{"compound": "SrCa2Ti2O7", "space_group": "#36", "method": "r2SCAN", "average volume per atom [Å3/atom]": 12.2}
{"compound": "alpha-GeTe", "space_group": "R3m", "method": "rev-vdW-DF2", "average volume per atom [Å3/atom]": 27.6, "measured": "GeTe (Fm-3m): volume 26.81 Å³/atom (diffraction)"}
{"compound": "Mn2RhPb", "space_group": "#119", "method": "r2SCAN", "average volume per atom [Å3/atom]": 16.6}
{"compound": "AgZn2AlO4", "space_group": "#121", "method": "r2SCAN", "average volume per atom [Å3/atom]": 12.1}